{"formula": "GaNi6Si", "sg": "P4/mmm, no. 123", "case": "Pt incorporated on the Ni sublattice (next to 4 Ga and 8 Ni), 1 out of 24", "xc": "revTPSS", "net magnetic moment of the simulation cell (spin only) [μB]": 4.423, "maximum site-projected spin moment [μB]": 0.245}
{"formula": "Ti5C2N3", "sg": "Immm, no. 71", "case": "(010) face, 8.5 Å thick layer", "xc": "GGA-PBE", "near-Fermi-level density of states (DOS, window half-width ≈ 0.2 eV) [states/eV per atom]": 0.303}
{"formula": "hcp aluminum", "case": "neutral vacancy, (0001) biaxial strain ε = -2.4%, 36-atom cell, relative to the pure elements", "xc": "SevenNet-0 (machine-learned potential)", "defect formation enthalpy ΔHf [eV]": 0.6, "measured": "Al (phase not stated): vacancy formation energy = 0.66 eV (monovacancy enthalpy, suggested value)"}
{"formula": "hcp silver", "sg": "P6_3/mmc, no. 194", "xc": "PET-OMat-S (machine-learned potential)", "V/N [A^3/atom]": 18, "measured": "volume = 17.81 Å³/atom (diffraction)"}
{"formula": "SiGe", "sg": "R-3m", "xc": "GGA-PBEsol", "V/N [A^3/atom]": 21}
{"formula": "Zn4MgHgS4Se2", "sg": "Cm, no. 8", "xc": "GGA-PBE", "ΔEf [eV per atom]": -0.8}
{"formula": "graphite (carbon)", "sg": "P6_3/mmc, no. 194", "xc": "rev-vdW-DF2", "unit cell dimension a [Å]": 2.466, "cell length c [Å]": 6.615, "density [g/cm^3]": 2.291, "average nearest-neighbor distance [Å]": 1.424, "mean interlayer distance [Å]": 3.308, "measured": "a = 2.462, c = 6.707 Å (hexagonal graphite, 300 K, quoted earlier experiment), density = 3.52 g/cm³ (hexagonal diamond (lonsdaleite, 2H), theoretical density from lattice constants)"}
{"formula": "AlSc2InN4", "sg": "P-4m2, no. 115", "case": "neutral N vacancy defect (next to 2 In and 2 Sc), supercell of 32 atoms", "xc": "HSE", "remark": "doubtful: the k-mesh, or the interpolation on it, may be too coarse", "calculated widest band gap in the vicinity of the Fermi level [eV]": 1.399, "net magnetic moment of the simulation cell (spin only) [μB]": 0.000, "maximum site-projected spin moment [μB]": 0.000}
{"formula": "AlGaInSb3", "sg": "Imm2, no. 44", "case": "(100) face, 6.7 Å thick layer", "xc": "PBEsol+D3", "remark": "doubtful", "workfunction [eV]": 4.6}
{"formula": "TiZrHfGeO8", "sg": "I-4, no. 82", "xc": "r²SCAN", "remark": "doubtful: it includes the strain energy of another functional's geometry", "ΔEf [eV per atom]": -3.2}
{"formula": "BiSbS3", "sg": "C2/m, no. 12", "case": "2D sheet, 2 layers thick", "xc": "HSE06@PBE", "calculated minimum vertical band gap [eV]": 1.441}
{"formula": "NiPt3Si4", "sg": "Pm, no. 6", "case": "Ge incorporated on the Si sublattice (next to 2 Ni and 4 Pt), 1 out of 16", "xc": "GGA-PBEsol", "substitutional energy [eV]": 0.5}